Calculated properties

Compound	Space group	Case	Method	Remark	Result	experiment
orthorhombic zinc metagermanate	Pnma	P_Zn center, x_P = 25%	MS0	-	M_tot per cell 1 μB; largest on-site spin moment 0.307 μB	-
HfSiO4	I41/amd	-	DD-r²SCANH	-	calculated largest spacing between adjacent energy levels near the Fermi level 8.424 eV; calculated HOMO-LUMO gap 8.424 eV	HfSiO4 (amorphous): band gap = 6.0 eV
W3Ag	Pm-3m	Nb substituting for W, 1 in 24	DFT (r2SCAN)	-	a-axis lattice constant 3.995 Å; average bond length at the dopant site (12 nearest neighbors) 2.852 Å; change in cell volume per atom 0.455 %	-
LaIr2B2C	I4/mmm	(100) surface, 9.6 Å film	MACE-MPA-0 (machine-learned potential)	-	surface energy σ 1.85 J/m2	-
hexagonal Al3PAs2(10-10) surface	P63mc	thickness t = 6.9 Å	r²SCAN+D3(BJ)	-	surface energy σ 0.93 J/m2	-
orthorhombic InPbClI2	Cmcm	nanosheet, 2-layer stack	DFT (LDA)	-	calculated bandgap 2.07 eV	-
yttrium(III) oxide	-	(001) thin film, ~13 Å thick, outermost Y replaced by Gd	DFT-PBEsol	-	valence band maximum below the vacuum level 3.87 eV	-
TiTa6Nb2	P-3m1	Hf substituting for Nb, 1 in 8	MACE-MPA-0 (machine-learned potential)	-	substitution energy 0.31 eV	-
rhombohedral KBiSe2	R3m	-	PBEsol+D3	-	calculated largest spacing between adjacent energy levels near the Fermi level 1.003 eV; calculated HOMO-LUMO gap 1.003 eV	KBiSe2 (R-3m): band gap = 1.09 eV (powder, diffuse reflectance)
rhombohedral RhCo3Sb12	R-3	Co_Sb (q = 0) center (next to 2 Co), 32-site supercell	DFT-PBEsol	-	M_tot per cell 2 μB; largest on-site spin moment 1.653 μB	-
trigonal Ga3Al2BAs6	P3m1	Vac_As (q = 0) center (site 2 of 6), 48-site supercell	vdW-DF2	doubtful: the moment doesn't fit the electron count, so bands are partly filled on this k-mesh	M_tot per cell 0.766 μB; largest on-site spin moment 0.035 μB	-
CaPtSi	P213	-	DFT (LDA)	-	density of states within about 0.4 eV of the Fermi energy 0.283 states/eV per atom	-
monoclinic Ni4AgCu4Sn3	Cm	Bi_Sn center (next to 2 Ag, 6 Cu and 4 Ni), 1/9 substitution	hybrid DFT (HSE06)	-	density of states within about 0.4 eV of the Fermi energy 0.320 states/eV per atom	-
In2SSe2	-	sheet	HISS	-	calculated largest spacing between adjacent energy levels near the Fermi level 2.827 eV; calculated HOMO-LUMO gap 2.827 eV	-
Ga6NP3As2	Pm	Si substituting for Ga (site 5 of 6), 1 in 12	DFT (r2SCAN)	-	substitution energy 0.62 eV	-
cubic molybdenum(IV) selenide	Pa-3	-	DFT (r2SCAN)	-	density of states within about 0.4 eV of the Fermi energy 0.128 states/eV per atom; spin polarization near the Fermi level -60.06 %; largest on-site spin moment 2.055 μB	-